Calculated properties

compound  space group  case  method  remark  result  experiment
RuCuAl2  P6_3mc  -  DFT-HSE06  -  computed bandgap energy 0.00 eV  -
AlGaPN  I-4m2  -  DFT-HSE06  -  E_f 0.12 eV atom⁻¹  -
RaSrSTe  R3m  -  WC  -  mh* (harmonic average over directions) 0.459 mₑ  -
ZnTe  P6_422  under +6.75% shear between [0001] and [1-100]  optB86b-vdW  -  energy relative to the unstrained structure 10.77 meV per atom; shearing stress (τ) 1.939 GPa  -
CdZnSi2SbP3  P1  at 8 GPa  DFT (LDA)  -  lowest Γ-point phonon frequency excluding acoustic modes (imaginary reported as negative) 51.61 cm^-1  -
TaNbCN  Pmm2  -  DFT-r2SCAN  -  electron-phonon resistivity at 300 K 26.6 μΩ-cm  -
Nb6WPt  I4/mmm  -  r2SCAN-L  -  E_f -0.15 eV atom⁻¹  -
Ti3Mn  Immm  -  DFT-r2SCAN  -  lowest Γ-point phonon frequency excluding acoustic modes (imaginary reported as negative) 86.70 cm^-1  -
Na2ZnSiS4  I-4  -  DFT (LDA)  -  E_f -1.07 eV atom⁻¹  -
Ba3Hf2O7  I4/mmm  -  DFT-PBEsol  without LO-TO splitting  highest-frequency Γ mode without LO–TO splitting 672 cm^-1  -
YNiGa2  R-3m  -  DFT-r2SCAN  -  phonon-induced electrical resistivity parallel to the basal plane at 300 K 19.07 μΩ-cm; phonon-limited electrical resistivity ρc at 300 K 60.82 μΩ-cm; electron-phonon coupling strength λ 0.449; electron mean free path at 300 K 6.415 nm  -
Pt3AuZn2  P4/mmm  -  PET-OMAD-S (machine-learned potential)  -  mean atomic volume 14.6 Å^3/atom  -
Ba2CdWO6  I4/m  -  DFT-r2SCAN  without LO-TO splitting  highest-frequency Γ mode without LO–TO splitting 831 cm^-1  Ba2CdWO6 (Fm-3m): highest zone-centre phonon 845 cm⁻¹ (powder, Raman)
IrCuZnGa  I-4m2  -  DFT (LDA)  -  electronic density of states near the Fermi level (within about 0.2 eV) 0.301 states/eV per atom; mean Fermi speed 7.286 10⁵ m/s  -
Sc2AlN3  C2/m  -  DFT-PBEsol  -  E_f -1.75 eV atom⁻¹  -
In3AuAs4  I-42m  -  MS-PBEl  -  electronic density of states near the Fermi level (within about 0.2 eV) 0.502 states/eV per atom  -
SrCuAs  P6_3/mmc  -  PET-OMat-S (machine-learned potential)  -  lowest Γ-point phonon frequency excluding acoustic modes (imaginary reported as negative) 75.63 cm^-1  -
Pb2HgSnS4  Pmm2  -  rev-vdW-DF2  -  electronic density of states near the Fermi level (within about 0.2 eV) 0.128 states/eV per atom  -
Mg3Cu6AlGa2  C2/m  -  PET-OMAD-S (machine-learned potential)  -  isotropic aggregate VS 2.303 km s⁻¹; elastic Debye temperature θD 320.6 K  -
Pt2AgZn  P4/mmm  -  DFT-HSE06  -  bulk elastic modulus 171 GPa  -
Li2Cu2SeTe  P-6m2  -  DFT-PBEsol  -  shear modulus (VRH average) 15.47 GPa; Hill Young's modulus EH 41.73 GPa; single-crystal elastic constant C11 126.2 GPa; single-crystal elastic constant C12 85.69 GPa; single-crystal elastic constant C13 21.54 GPa; single-crystal elastic constant C33 33.10 GPa  -
WMoSi2  Imm2  keeping the WTiSi2 lattice  HISS  -  electronic density of states near the Fermi level (within about 0.2 eV) 0.542 states/eV per atom; mean Fermi speed 6.403 10⁵ m/s  -
MgBeZn4S6  P3m1  -  DFT-HSE06  -  computed bandgap energy 3.70 eV  -
W2Mo2S7Se  P3m1  (0001)-plane biaxial strain: -1.5%  SCAN0  -  computed bandgap energy 2.15 eV  -
ScGaAlN3  P3m1  -  DFT (LDA)  -  mh* (harmonic average over directions) 0.662 mₑ  -
ZrSnPtS6  P3m1  +0.75% shear strain between [1-100] and [0001]  HSE06+D3(BJ)  -  computed bandgap energy 1.02 eV  -
Ge  P43212  +3% biaxial strain in the (001) plane  DFT-PBEsol  -  lowest Γ-point phonon frequency excluding acoustic modes (imaginary reported as negative) 51.31 cm^-1  -
NaAg2ScCl6  R-3  -  DFT-HSE06  doubtful: the cell may not be fully relaxed  computed minimum direct band gap 4.788 eV  -
LuScSi  I4/mmm  -  DFT-PBEsol  without LO-TO splitting  highest-frequency Γ mode without LO–TO splitting 295 cm^-1  -
Cu6SiO8  F-43m  -  DFT-r2SCAN  -  magnetic moment per atom 0.40 μB/atom  -
Nb5Pd  Cmmm  (010)-plane biaxial strain: +1%  PET-OMat-S (machine-learned potential)  -  lowest Γ-point phonon frequency excluding acoustic modes (imaginary reported as negative) 111.1 cm^-1  -
KAlSe2  I4/mcm  -  DFT (LDA)  -  E_f -1.14 eV atom⁻¹  -